Calculated properties

Formula & Symmetry & System & Functional & Remark & Result & experiment \\
\hline
tantalum vanadium oxide Ta3VO10 & Pm & point defect N_O (site 10 of 10), N doping level: 10% & DFT-PBE & - & calculated electronic gap between occupied and empty levels 0.000 eV & - \\
PtPd3Ni2Si3 & Amm2 & - & MACE-MPA-0 (machine-learned potential) & - & volume 13.4 Å^3/atom & - \\
TiTa2Nb2N5 & C2/m & - & DFT-PBEsol & - & density of states N(E) averaged over approximately EF ± 0.4 eV 0.365 states/eV per atom & - \\
hafnium niobium tungsten oxide Hf2NbWO8 & P1 & - & DFT-PBE & doubtful: the average over energy may be far from the value at the Fermi level itself, and can even change the other way & density of states N(E) averaged over approximately EF ± 0.4 eV 0.374 states/eV per atom & - \\
MoW3Se6Te2 & P3m1 & point defect P_Se (site 1 of 6), P doping level: 5.56% & rev-vdW-DF2 & - & cell length a 3.361 Å; lattice parameter c 26.45 Å; average distance from the impurity site to the 3 nearest atoms 2.408 Å; relative change in volume per atom -0.628 % & - \\
FeCo2 intermetallic & - & film, in (0001) orientation,, around 12 Å thick, {111} surface in the parent cubic setting, substitutional Pd on the outermost Co sites & DFT-PBE & doubtful & work function 4.85 eV & - \\
tantalum niobium vanadium oxide TaNbV2O10 & P4 & point defect Cl_O (site 4 of 4), on 1 of 20 sublattice sites & DFT-PBE & doubtful: the moment doesn't fit the electron count, so bands are partly filled on this k-mesh & total magnetic moment per cell 0.778 μ_B; max. atomic spin moment ms 0.207 μ_B & - \\
ZrSiS(100) surface & P4/nmm & 8.9 Å thick layer & DFT-PBEsol & doubtful: it includes the strain energy of another functional's geometry & surface formation energy 1.84 J/m^2 & - \\
PtNi2Cu2Al5 intermetallic & P3m1 & neutral point defect Al_Cu (next to 7 Al, 3 Cu and 1 Pt), 30-atom cell, chemical potentials of the pure elements & DFT (LDA) & - & formation energy -0.24 eV & - \\
D03 NiFe3 & - & - & DFT-PBEsol & - & polycrystalline longitudinal elastic wave velocity vl 6.058 km/s; aggregate shear-wave velocity VS 3.068 km/s; θD from elastic constants 458.9 K & - \\
WC-type TaC & - & point defect O_C, on 1 of 18 sublattice sites & DFT-PBE & - & cell length a 3.048 Å; lattice parameter c 2.886 Å; average distance from the impurity site to the 6 nearest atoms 2.331 Å; relative change in volume per atom -0.171 % & - \\
indium aluminum nitride InAl3N4 & Cm & neutral point defect V_Al (site 2 of 3), 32-atom cell, chemical potentials of the pure elements & PET-OMat-S (machine-learned potential) & - & formation energy 8.37 eV & - \\
SnSi2 & I4/mmm & (110) surface, 11.8 Å film & PW91+SOC & doubtful: the k-mesh, or the interpolation on it, may be too coarse & density of states N(E) averaged over approximately EF ± 0.2 eV 0.427 states/eV per atom & - \\
sodium lithium chromium oxide NaLiCr2O4 & P-1 & - & DFT-PBE & - & cell length a 2.932 Å; cell length b 5.147 Å; lattice parameter c 5.408 Å & - \\
Pd6GeSi2 & P3 & - & DFT (r2SCAN) & - & density of states N(E) averaged over approximately EF ± 0.4 eV 0.214 states/eV per atom & - \\
ruthenium cobalt silicide RuCoSi2 & P4/mmm & - & DFT-PBE & - & volume 11.7 Å^3/atom & - \\
NbMo intermetallic & Cmmm & (100) surface plane, 6.4 Å thick layer & SevenNet-0 (machine-learned potential) & - & surface formation energy 2.78 J/m^2 & - \\
Al8P3As2Sb3 & P3m1 & point defect Sn_As (site 2 of 2), on 1 of 6 sublattice sites & DFT-PBE & - & cell length a 4.113 Å; lattice parameter c 27.35 Å; average distance from the impurity site to the 4 nearest atoms 2.619 Å; relative change in volume per atom 0.884 % & - \\
Al2NP & R3m & neutral point defect V_N, calculated in a cell of 28 atoms & hybrid DFT (HSE06) & doubtful: the moment doesn't fit the electron count, so bands are partly filled on this k-mesh & calculated maximum bandgap in the neighbourhood of the Fermi energy 0.367 eV; calculated electronic gap between occupied and empty levels 0.000 eV; total magnetic moment per cell 1.996 μ_B; max. atomic spin moment ms 0.087 μ_B & - \\
4H-SiC & P63mc & - & DFT (r2SCAN) & - & cell length a 3.078 Å; lattice parameter c 10.08 Å; mass per unit volume 3.222 g cm⁻³; mean NN distance 1.884 Å; minimum pair distance r_min (H atoms omitted) 1.883 Å & a = 3.07, c = 10.1 Å (4H, 300 K), density = 3.22 g/cm³ (4H, 298 K, from lattice parameters) \\
tantalum niobium carbide TaNbC & P3m1 & (11-20) surface plane, 7.8 Å thick layer & optB88-vdW & - & calculated bandgap 0.00 eV & - \\
Zr4Ge3Sn & P3m1 & point defect Sb_Ge (next to 3 Sn and 3 Zr), 16.7% Sb-doped, at a (0001) biaxial strain of +2.4% (ordered structure's axes) & DFT-PBEsol & - & density of states N(E) averaged over approximately EF ± 0.4 eV 0.798 states/eV per atom & - \\
molybdenum carbide Mo2C & Pbcn & - & DFT-PBEsol & - & cell length a 4.713 Å; cell length b 6.009 Å; lattice parameter c 5.177 Å; mass per unit volume 9.239 g cm⁻³; mean NN distance 2.085 Å; separation of the closest pair of atoms 2.085 Å & a = 4.737, b = 6.032, c = 5.202 Å (powder XRD, on the paper's own axes), density = 8.9 g/cm³ (α) \\
vanadium tantalum niobium carbide VTaNbC3 & P-1 & neutral point defect v_C (next to 2 Nb, 1 Ta and 3 V), 24-atom cell, chemical potentials of the pure elements & DFT (r2SCAN) & doubtful: it includes the strain energy of another functional's geometry & formation energy -0.03 eV & - \\
scandium indium aluminum nitride Sc2In2AlN5 & Imm2 & (010) surface plane, 6.9 Å thick layer & DFT-PBE & - & surface formation energy 0.83 J/m^2 & - \\
chalcopyrite ZnGeP2 & - & - & PBEsol+D3(BJ) & doubtful & electron effective mass 0.21 m₀ & - \\
magnesium titanium tin oxide Mg2Ti3SnO10 & Cm & - & DFT-PBEsol & - & calculated bandgap 2.96 eV & - \\
ThCr2Si2-type Pd2LaAs2(100) surface & - & 8.5 Å thick layer & DFT (LDA) & - & mean NN distance 2.579 Å; separation of the film's two opposite outermost atomic planes 6.812 Å; separation of the closest pair of atoms 2.437 Å & - \\
HfSn2S5Se & Cm & sheet, 1 layer & PBE+D3(BJ) & - & enthalpy of formation -0.75 eV atom⁻¹ & - \\
rutile SnO2 & - & neutral point defect V_O, calculated in a cell of 24 atoms & DFT-PBE & - & mean outward relaxation of the nearest neighbours around the defect -0.046 Å; maximum atomic displacement in the host lattice 0.075 Å & - \\
calcium silicide CaSi & - & film, in (001) orientation,, ca. 10 Å thick, outermost calcium exchanged for barium & DFT-PBEsol & doubtful & density of states N(E) averaged over approximately EF ± 0.2 eV 0.341 states/eV per atom & - \\
niobium molybdenum nitride NbMoN2 & P-6m2 & - & DFT-PBE & - & density of states N(E) averaged over approximately EF ± 0.4 eV 0.416 states/eV per atom & - \\